When Mo2W3Ta [Amm2, No. 38] (sheared by +6.75% between the [100] and [001] axes) is calculated with AM05, the DOS near EF (about ±0.2 eV) is 0.448 states/eV per atom.

When Ti2Zr [P6/mmm, No. 191] (biaxial ε∥ = +0.5%, (0001) plane) is calculated with DFT-PBE, the DOS near EF (about ±0.2 eV) is 1.081 states/eV per atom and the average band velocity magnitude at EF is 2.446 10⁵ m/s.

We ran vdW-DF-cx on ordered TiAl0.5Ga0.5O3 [R3, No. 146] and found that its DOS near EF (about ±0.2 eV) is 0.515 states/eV per atom, its spin polarisation in the vicinity of the Fermi level is 99.96 % and its largest single-site spin moment (m_max) is 0.884 μB.

We ran LDA (VWN) on PtNi2Si6 [I4/mmm] (at 4.5 GPa) and found that its DOS near EF (about ±0.2 eV) is 0.282 states/eV per atom.

When MnFe2 [P-3m1] (-2% biaxial strain in the (0001) plane) is calculated with DFT-r2SCAN, the DOS near EF (about ±0.2 eV) is 0.831 states/eV per atom, the spin polarisation in the vicinity of the Fermi level is 48.92 % and the largest single-site spin moment (m_max) is 2.423 μB.

We ran DFT-r2SCAN on Ni4Co2FeMn [P-4m2, No. 115] (keeping the MnFeNi4Pt2 lattice) and found that its DOS near EF (about ±0.2 eV) is 0.666 states/eV per atom, its spin polarisation in the vicinity of the Fermi level is -56.06 % and its largest single-site spin moment (m_max) is 3.831 μB.

When CSi3 [P-4m2] (+2.25% shear strain between [100] and [001]) is calculated with DFT-PBEsol, the DOS near EF (about ±0.2 eV) is 0.149 states/eV per atom, the energy difference ΔE with respect to the unstrained lattice is 2.495 meV atom⁻¹ and the shear stress τ is 2.434 GPa.

When CoNiC2O6 [R-3, No. 148] is calculated with DFT-PBEsol, the DOS near EF (about ±0.2 eV) is 0.424 states/eV per atom, the spin polarisation in the vicinity of the Fermi level is -98.99 % and the largest single-site spin moment (m_max) is 2.521 μB.

We ran DFT-PBE on TiNbSi4 [F222] (-2.4% biaxial strain in the (010) plane) and found that its DOS near EF (about ±0.2 eV) is 0.262 states/eV per atom, its energy difference ΔE with respect to the unstrained lattice is 26.45 meV atom⁻¹ and its average in-plane stress (tensile positive) is -12.62 GPa.

We ran DFT-PBEsol on TlSbGe2N4 [I-4, No. 82] (keeping the TlYGe2N4 lattice) and found that its DOS near EF (about ±0.2 eV) is 0.467 states/eV per atom.

When rock-salt InN [Fm-3m] is calculated with DFT-PBEsol, the DOS near EF (about ±0.2 eV) is 0.021 states/eV per atom, the Voigt–Reuss–Hill shear modulus is 104.9 GPa, the Young's modulus (Voigt–Reuss–Hill average) is 263.2 GPa, the C11 is 287.8 GPa, the C12 is 124.8 GPa and the C44 is 124.1 GPa.

We ran DFT-PBEsol on CsCl-type LaMg and found that its DOS near EF (about ±0.2 eV) is 0.983 states/eV per atom and its average band velocity magnitude at EF is 3.737 10⁵ m/s.

When Mo2WGeSi5 [Cm, No. 8] (-3.6% axial strain along [010] at fixed cross-section) is calculated with LAK, the DOS near EF (about ±0.2 eV) is 0.067 states/eV per atom.

In experiments on PtCo (P4/mmm), the ordered moment is 1.7 μB (for Co, on a powder). We ran DFT-PBE on L10 PtCo and found that its DOS near EF (about ±0.2 eV) is 1.131 states/eV per atom, its average band velocity magnitude at EF is 3.790 10⁵ m/s, its spin polarisation in the vicinity of the Fermi level is -64.52 %, its largest single-site spin moment (m_max) is 1.925 μB and its energy relative to the CsCl-type phase is -175.1 meV atom⁻¹.

When BiPbAu4 [F-43m, No. 216] (biaxial ε∥ = -0.8%, (001) plane) is calculated with DFT-PBEsol, the DOS near EF (about ±0.2 eV) is 0.363 states/eV per atom.

We ran DFT-r2SCAN on CuO [P42/mmc, No. 131] and found that its DOS near EF (about ±0.2 eV) is 0.531 states/eV per atom and its average band velocity magnitude at EF is 3.092 10⁵ m/s.

When Al2Pt [Fm-3m] (on the lattice of Al2Cu) is calculated with DFT-r2SCAN, the DOS near EF (about ±0.2 eV) is 0.358 states/eV per atom, the average band velocity magnitude at EF is 10.60 10⁵ m/s, the Voigt–Reuss–Hill shear modulus is 46.04 GPa, the Young's modulus (Voigt–Reuss–Hill average) is 128.5 GPa, the C11 is 259.0 GPa and the C12 is 178.4 GPa.

We ran DFT (LDA) on Hf2VTiN4 [Cmmm] (on the lattice of Hf2ZrTiN4) and found that its DOS near EF (about ±0.2 eV) is 0.444 states/eV per atom, its spin polarisation in the vicinity of the Fermi level is -1.56 % and its largest single-site spin moment (m_max) is 1.329 μB.

We ran DFT-r2SCAN on TaGe2Sb [R3m] (+3% biaxial strain in the (0001) plane) and found that its DOS near EF (about ±0.2 eV) is 0.535 states/eV per atom, its average band velocity magnitude at EF is 3.440 10⁵ m/s, its energy difference ΔE with respect to the unstrained lattice is 14.83 meV atom⁻¹ and its average in-plane stress (tensile positive) is 3.602 GPa.

We ran TPSS on Cu2AuSn [Fm-3m] (on the lattice of Cu2CoSn) and found that its DOS near EF (about ±0.2 eV) is 0.207 states/eV per atom and its average band velocity magnitude at EF is 12.63 10⁵ m/s.

When ordered Ta0.4Nb0.6N [P-6m2, No. 187] is calculated with DFT-PBEsol (remark: doubtful), the DOS near EF (about ±0.2 eV) is 0.072 states/eV per atom.

We ran DFT-PBEsol on Cr3Si [Pm-3n, No. 223] (biaxial ε∥ = +1%, (110) plane) and found that its DOS near EF (about ±0.2 eV) is 0.698 states/eV per atom, its energy difference ΔE with respect to the unstrained lattice is 3.514 meV atom⁻¹ and its average in-plane stress (tensile positive) is 5.187 GPa.

When AlNb2C MAX phase is calculated with LAK, the DOS near EF (about ±0.2 eV) is 0.359 states/eV per atom.

We ran WC on PtGe [F-43m, No. 216] and found that its DOS near EF (about ±0.2 eV) is 0.426 states/eV per atom and its average band velocity magnitude at EF is 9.435 10⁵ m/s.

When RhPt [R-3m] (on the lattice of CoPt) is calculated with vdW-DF-C09, the DOS near EF (about ±0.2 eV) is 1.413 states/eV per atom and the average band velocity magnitude at EF is 4.962 10⁵ m/s.

We ran DFT-PBEsol on Au2LaSi2 [I4/mmm, No. 139] and found that its DOS near EF (about ±0.2 eV) is 0.279 states/eV per atom.

When Ni3Cu3Sn2 [Amm2] (+3.6% biaxial strain in the (001) plane, other dimensions held) is calculated with DFT-PBE, the DOS near EF (about ±0.2 eV) is 0.573 states/eV per atom.

When Ni4SiGe3 [Pm] is calculated with DFT-r2SCAN, the DOS near EF (about ±0.2 eV) is 0.297 states/eV per atom.

We ran DFT-PBE on NiCoIrMo [Pmmm, No. 47] (sheared by +3% between the [100] and [001] axes) and found that its DOS near EF (about ±0.2 eV) is 1.098 states/eV per atom and its average band velocity magnitude at EF is 2.433 10⁵ m/s.

We ran DFT (LDA) on ordered NiGe0.5Si0.5 [Pmc21, No. 26] (sheared by +0.75% between the [001] and [010] axes) and found that its DOS near EF (about ±0.2 eV) is 0.269 states/eV per atom, its energy difference ΔE with respect to the unstrained lattice is 0.297 meV atom⁻¹ and its shear stress τ is 1.035 GPa.

As measured, unstrained AlCo2Ti (Fm-3m) has an ordered moment of 0.35 μB (for Co). We ran DFT (LDA) on AlCo2Ti [P4/mmm, No. 123] ([001] axis strained uniaxially by -3%) and found that its DOS near EF (about ±0.2 eV) is 0.832 states/eV per atom, its average band velocity magnitude at EF is 2.670 10⁵ m/s, its spin polarisation in the vicinity of the Fermi level is -1.25 %, its largest single-site spin moment (m_max) is 0.094 μB, its energy difference ΔE with respect to the unstrained lattice is 7.092 meV atom⁻¹ and its uniaxial stress (tension positive) is -6.400 GPa.

When TiWO5 [Amm2] (+0.75% biaxial strain in the (100) plane) is calculated with DFT-PBE, the DOS near EF (about ±0.2 eV) is 0.076 states/eV per atom, the energy difference ΔE with respect to the unstrained lattice is 1.857 meV atom⁻¹ and the average in-plane stress (tensile positive) is 3.365 GPa.